Computed values

GGA-PBEsol run on alpha′-CoFe finished: calculated bandgap energy = 0.00 eV; vs lab value: CoFe (phase not stated): band gap = 0 eV (metallic, no gap)
GGA-PBEsol run on Al3Rh [Pm-3m], (111) surface, 11.1 Å thick finished: work function Φ = 4.39 eV
GGA-PBEsol run on MnP-type NiSi [Pnma] finished: heat of formation = -0.57 eV atom⁻¹; vs lab value: formation enthalpy = -86.1 kJ/mol, or -0.446 eV/atom (298 K)
GGA-PBE run on Al5N6Sc [R3], O incorporated on the N sublattice (site 4 of 4), 1 of 12 replaced (remark: doubtful: the moment doesn't fit the electron count, so bands are partly filled on this k-mesh) finished: total magnetic moment per cell = 0.875 μ_B, maximum local spin moment = 0.109 μ_B
HSE run on Al2AsGaP2 [P3m1], neutral interstitial Cu, 24-atom simulation cell (remark: doubtful) finished: calculated largest E_g near the Fermi energy = 1.413 eV, total magnetic moment per cell = 0.500 μ_B, maximum local spin moment = 0.018 μ_B
r²SCAN run on Sc2BiO4Br, (101) film, about 7 Å thick (on the ordered crystal's own axes) finished: E_vac − E_VBM = 5.57 eV
GGA-PBE run on chalcopyrite CuInSe2, (110) surface, 8.3 Å thick finished: E_vac − E_VBM = 5.02 eV; vs lab value: CuInSe2 (I-42d): ionisation energy = 5.65 eV (single crystal, (011) face, photoelectron spectroscopy)
EAM (force field) run on Ta [Im-3m], (001) surface, 10.0 Å thick finished: surface energy σ = 2.03 J/m²; vs lab value: Ta (bcc, Im-3m): mean surface energy = 2.8 J/m²
GGA-PBE run on ordered Hg0.5Zn0.5Se [P3m1], (11-20) surface, 6.2 Å thick finished: electron affinity (EA) = 4.14 eV
GGA-PBE run on α-CdO4S [Pmn2_1], (100) surface, 13.2 Å thick finished: mean nearest-neighbour distance = 1.619 Å, separation of the film's two opposite outermost atomic planes = 12.25 Å, minimum atomic pair distance r_min = 1.480 Å
r²SCAN run on MgGeTi2O6 [R3] finished: effective mass of electrons = 2.69 m_0
r²SCAN+rVV10 run on ordered W0.5Mo0.5S2 [P-6m2], Nb incorporated on the W sublattice, 1 of 4 replaced (remark: doubtful: it includes the strain energy of another functional's geometry) finished: substitution energy E_sub = -0.89 eV
GGA-PBE run on HfO2 [P4_2/nmc], (100) surface, 7.0 Å thick finished: electron affinity (EA) = 1.80 eV; vs lab value: HfO2 (phase not stated): electron affinity = 2.5 eV
revTPSS run on ordered Si0.5Ge0.25Sn0.25 [P3m1] finished: electronic density of states near the Fermi level (within about 0.4 eV) = 0.087 states/eV per atom
AM05 run on ordered Cs0.25K0.75AgO [Imm2] (remark: doubtful) finished: hole eff. mass (directional harmonic avg.) = 2.548 m_0
HSE06@PBE run on BiSbI6 [R3], sheet, 1 layer finished: calculated bandgap energy = 2.92 eV